Formula  Space group  Functional  Computed band-gap energy [eV]  experimental value
chalcopyrite MgSiN2  I-42d  HSE  4.74  MgSiN2 (wurtzite-type superstructure, orthorhombic, Pna21): band gap 5.6 eV (powder, X-ray absorption and emission spectroscopy)